Simulation summary

Al3 N1 P2 in P3m1 was studied in DFT (PBE), where its mean atomic volume equals 17.2 Å³ per atom.

ordered Sn1.5Ge1.5N4 in P-6 (ε_[1-100] = +1%, uniaxial) was studied in PET-OMAD-S+D3(BJ) (machine-learned potential), where its mean atomic volume equals 13.8 Å³ per atom.

Within PET-MAD-S 1.6+D3(BJ) (machine-learned potential), InAlPAs in Pmm2 is found to have a mean atomic volume of 23.9 Å³ per atom.

ordered Sn0.1Si0.4Ge0.5 in I-4m2 (ε_[110] = -1%, uniaxial) was studied in GFN1-xTB (tight binding), where its mean atomic volume equals 23.9 Å³ per atom.

Al2 Bi1 O6 Sc1 in R3 was studied in DFT (r2SCAN), where its mean atomic volume equals 10.4 Å³ per atom.

Within DFT (PBE), Sc3TiN4 in Pm-3m (-1.5% biaxial strain in the (110) plane) is found to have a mean atomic volume of 10.7 Å³ per atom.

Pt2Ni5 in R-3m (no spin) was studied in DFT (PBEsol), where its mean atomic volume equals 12.0 Å³ per atom.

Within DFT (PBE), lead zirconate titanate 50/50 in P4/mmm is found to have a mean atomic volume of 13.6 Å³ per atom.

rock-salt indium mononitride in Fm-3m was studied in GFN1-xTB (tight binding), where its mean atomic volume equals 14.4 Å³ per atom. Measurements on InN (P63mc) find a volume of 15.39 Å³/atom (diffraction).

CoPt6Si in P4/mmm was studied in SevenNet-0 (machine-learned potential), where its mean atomic volume equals 14.9 Å³ per atom.

Within DFT (PBE), TaMoCo2 in Cmmm is found to have a mean atomic volume of 13.6 Å³ per atom.

Within EAM (force field), bcc titanium (5 GPa) is found to have a mean atomic volume of 16.3 Å³ per atom. In the lab, Ti (Im-3m) at ambient pressure shows a volume of 17.68 Å³/atom (298 K, diffraction).